Calculated properties

* NiS (nickel monosulfide) (Fm-3m, #225): PET-OMAD-S (machine-learned potential) (remark: without LO-TO splitting) highest zone-center phonon frequency 235 cm-1; vs experiment: NiS (R3m): highest zone-centre phonon = 370 cm⁻¹ (Raman)
* calcium metagermanate perovskite (Pnma, #62), +1% uniaxial deformation along [001], cell otherwise fixed: r2SCAN+D3(BJ) (remark: without LO-TO splitting) highest zone-center phonon frequency 795 cm-1
* MgTiGa2 (P4/mmm), -0.8% uniaxial strain along [001]: DFT-PBEsol (remark: without LO-TO splitting) highest zone-center phonon frequency 325 cm-1
* In<sub>2</sub>Ti<sub>2</sub>O<sub>7</sub> (C2/m, #12), -2% biaxial strain parallel to (001): CAM-B3LYP+SOC (remark: without LO-TO splitting) highest zone-center phonon frequency 928 cm-1